Simulation summary

formula, symmetry, case, theory, remark, result, experiment
Mo4SSe7, Cm, +1.6% uniaxial strain along [010], PBE+D3(BJ), -, lattice constant a 25.88 Å; lattice constant b 3.314 Å; lattice constant c 5.627 Å; density 6.830 g/cm³; mean distance to the nearest neighbour 2.493 Å; shortest distance from S to its first shell of neighbours 2.398 Å, -
Zn3WN4, Pmn21, -1.2% biaxial strain in the (100) plane, PBEsol, doubtful, mean electron mass 0.84 m_e, -
MgZnO₂, "R3m, rhombohedral", -, PBEsol, without LO-TO splitting, top optical phonon 542 cm-1, -
Cu2CaSiTe4, I-42m, -, PET-OMAD-S (machine-learned potential), -, lowest optical phonon at the zone centre (negative if imaginary) 22.47 cm⁻¹, -
TaVSe₂S₂, -, "2D sheet, on the lattice of TaSnSe2S2", PW91, -, density of states within about 0.2 eV of the Fermi level 0.653 states/eV per atom; spin polarisation near the Fermi level 84.56 %; largest spin moment on one atom 1.660 μB, -
YIn₄N₅, "I4/m, tetragonal", -, PBE, -, hole mass (harmonic mean over directions) 0.583 m_e; shear modulus (Hill average) 91.30 GPa; Young's modulus (Hill average) 229.0 GPa; elastic constant C11 271.9 GPa; elastic constant C12 102.0 GPa, -
zinc oxide, "P4₂/mmc, tetragonal", -, PBEsol, -, lowest optical phonon at the zone centre (negative if imaginary) 26.29 cm⁻¹, -
GaBNSb, "Pmm2, orthorhombic", -, PBEsol, -, density 5.361 g/cm³; mean distance to the nearest neighbour 1.905 Å; lattice constant a 2.671 Å; lattice constant b 3.140 Å; lattice constant c 7.989 Å; mean distance from the Ga site to its 2 nearest neighbours 2.137 Å, -
WMoS₃Se, "P3m1, trigonal", -, SevenNet-l3i5+D3(BJ) (machine-learned potential), -, volume 18.0 Å³/atom, -
KCo₂Hg₉, "P6/mmm, hexagonal", -, PBE, -, lattice constant a 9.090 Å; lattice constant c 4.222 Å; density 10.79 g/cm³; mean distance to the nearest neighbour 2.874 Å; shortest distance from Co to its first shell of neighbours 2.624 Å; longest distance from Co to its first shell of neighbours 2.917 Å, -
cubic strontium titanate, "Pm-3m, cubic", "+3% biaxial strain in the (001) plane, other dimensions held", r²SCAN, -, calculated band gap 2.23 eV, "unstrained SrTiO3 (Pm-3m): band gap = 3.2 eV (powder, photoelectrochemical photocurrent spectrum)"
Fe6GaSb, P-6m2, spins alternating (0001) planes, LDA, -, density of states within about 0.2 eV of the Fermi level 1.317 states/eV per atom; spin polarisation near the Fermi level 6.96 %; largest spin moment on one atom 1.875 μB, -
TiNiZn₂, "Fm-3m, cubic", -, MACE-MPA-0 (machine-learned potential), -, lowest optical phonon at the zone centre (negative if imaginary) 130.1 cm⁻¹, -
CdAuAlSe₄, "R3m, rhombohedral", -, MACE-MPA-0 (machine-learned potential), -, energy of formation -0.35 eV/atom, -
rock-salt MgS, Fm-3m, "-1.5% uniaxial strain along [001], other dimensions held", PBEsol, -, "energy relative to the unstrained cell 2.010 meV/atom; uniaxial stress, positive in tension -2.528 GPa", -
klockmannite copper(II) selenide, -, -, revPBE, -, density of states within about 0.4 eV of the Fermi level 0.341 states/eV per atom, -
InGaS₂, "P-3m1, trigonal", -, optB88-vdW, -, hole mass (harmonic mean over directions) 0.234 m_e, -
MoFeCo₂P₂, "P-62m, hexagonal", -, SevenNet-0 (machine-learned potential), -, shear modulus (Hill average) 44.60 GPa; Young's modulus (Hill average) 123.6 GPa; elastic constant C11 248.2 GPa; elastic constant C12 181.4 GPa; elastic constant C13 144.6 GPa; elastic constant C33 209.1 GPa, -
TaNb₆N₇, "R-3, rhombohedral", at 6 GPa, r²SCAN, -, volume 10.6 Å³/atom, -
K₂Li₂GeSe₄, "Fddd, orthorhombic", -, PBE, without LO-TO splitting, top optical phonon 393 cm-1, -
copper antimony ditelluride, "R3m, rhombohedral", -, SevenNet-l3i5 (machine-learned potential), -, volume 32.1 Å³/atom, -
CrNbO4, I-4m2, -, SevenNet-l3i5 (machine-learned potential), -, volume 12.6 Å³/atom, -
Mo2SeS3, -, "sheet, -2.4% uniaxial strain along a shortest lattice vector", LDA, -, hole mass (harmonic mean over directions) 0.639 m_e, -
CuPdNiZn, "F-43m, cubic", -, PET-OMat-S (machine-learned potential), -, shear modulus (Hill average) 41.38 GPa; Young's modulus (Hill average) 113.8 GPa; elastic constant C11 167.9 GPa; elastic constant C12 144.6 GPa; elastic constant C44 89.54 GPa; Poisson's ratio (Hill average) 0.376, -
MoWS₄, "P-6m2, hexagonal", +1.6% biaxial strain in the (0001) plane, GW (G0W0 from PBE), -, calculated band gap 1.19 eV, "unstrained MoWS4 (alloy, P63/mmc): band gap = 1.4 eV (photoluminescence at ambient conditions)"
CsCl-type SmCd, Pm-3m, -, MACE-MPA-0 (machine-learned potential), without LO-TO splitting, top optical phonon 100 cm-1, -
GaS, -, sheet, LAK, -, electron affinity 3.50 eV, -
CoNiAl₂, "P4mm, tetragonal", -, MACE-MPA-0 (machine-learned potential), -, energy of formation -0.36 eV/atom, -
Al₃Ga₃WO₁₂, "R3, rhombohedral", -, PBEsol, -, density 6.085 g/cm³; mean distance to the nearest neighbour 1.892 Å; lattice constant a 8.762 Å; lattice constant c 8.200 Å; mean distance from the Al site to its 7 nearest neighbours 2.074 Å, -
zinc telluride, -, +1.2% biaxial strain in the (001) plane, Stillinger-Weber (force field), -, volume 28.7 Å³/atom, unstrained ZnTe (F-43m): volume = 28.08 Å³/atom (diffraction)
Mn3Bi4O6F6, I-43m, -, r²SCAN, -, net moment 0.26 μB/atom, -
Mg₃MnCr₈O₁₆, "Cm, monoclinic", -, PBE+U, -, volume 11.0 Å³/atom, -